First-principles data

Hartree-Fock predicts that strontium aluminum niobate (I4/m) (remark: doubtful) has a theoretical energy band gap of 13.21 eV.
HISS gives SnSi4C5 (Imm2) a theoretical energy band gap of 2.15 eV.
HSE06@PBE gives scheelite-type calcium molybdate a theoretical energy band gap of 5.22 eV. As measured, CaMoO4 (I41/a) has a band gap of 4.76 eV (single crystal, optical absorption edge).
DFT-HSE06 predicts that YGaAlAs3 (C2221) has a theoretical energy band gap of 1.73 eV.
DD-RSH-CAM predicts that molybdenum trioxide (P6_3) has a theoretical energy band gap of 4.28 eV. In the lab, MoO3 (α) shows a band gap of 3.0 eV (approximate, reported values vary from 2.7 to 3.2 eV).
DFT-HSE06 predicts that ordered Cd0.6Mg0.4Te (I-4m2) has a theoretical energy band gap of 2.15 eV. Experiment gives Cd0.6Mg0.4Te (alloy, F-43m) a band gap of 2.35 eV (film, 5 K).
DFT-HSE06 gives In3P2Sb (I-4m2) (external pressure of 1 GPa) a theoretical energy band gap of 0.71 eV.
DFT-HSE06 gives Al3B2As5 (R3m) (+2.4% biaxial strain parallel to (10-10)) a theoretical energy band gap of 1.10 eV.
DD-RSH-CAM gives titanium nitride bromide (R-3m) (-1% strain applied along the [11-20] axis) a theoretical energy band gap of 1.78 eV.
rMGGAC predicts that Cs2Rb2TlBr5 (C2) has a theoretical energy band gap of 4.40 eV.
PBEsol+DMFT predicts that CsVAs2 (Fd-3m) has a theoretical energy band gap of 0.00 eV.
SCAN+rVV10 predicts that Ba5OSe4 (Immm) has a theoretical energy band gap of 2.13 eV.
DFT-HSE06 gives ordered Mg0.5Hg0.5Te (P-4m2) a theoretical energy band gap of 1.36 eV.
PBEsol+DMFT gives TiNi5Sb (P4/mmm) (same cell size and shape as TiPd5Sb) a theoretical energy band gap of 0.00 eV.
SG4 gives ordered Cd0.875Zn0.125Se (P3m1) a theoretical energy band gap of 0.61 eV.
DFT-r2SCAN gives Rb2Cs2ThO4 (C2/m) a theoretical energy band gap of 2.13 eV.
DFT-HSE06 predicts that ordered Hf0.25Zr0.75C (I4/mmm) has a theoretical energy band gap of 0.00 eV.
DFT-HSE06 gives BeZn3SeTe3 (Amm2) a theoretical energy band gap of 2.11 eV.
DFT-PBEsol predicts that Hf3VN4 (Pmmm) (same cell size and shape as Hf3TiN4) has a theoretical energy band gap of 0.00 eV.
SCAN0 predicts that zinc-blende InP (F-43m) has a theoretical energy band gap of 2.26 eV. In the lab, it shows a band gap of 1.41 eV (direct).
r2SCAN+rVV10 predicts that BaRh (P6_3/mmc) has a theoretical energy band gap of 0.00 eV.
DFT-PBEsol predicts that TiAg2Au (Fmmm) (remark: doubtful: it relaxed to a cell whose proportions differ from the given one's by over 8%) has a theoretical energy band gap of 0.00 eV.
DFT-r2SCAN predicts that K2Tl3InBr6 (C2) (+1.5% (001) biaxial strain, out-of-plane dimension fixed) has a theoretical energy band gap of 2.91 eV.
DFT-HSE06 predicts that Ag2SnSTe2 (Cmc2_1) has a theoretical energy band gap of 0.57 eV.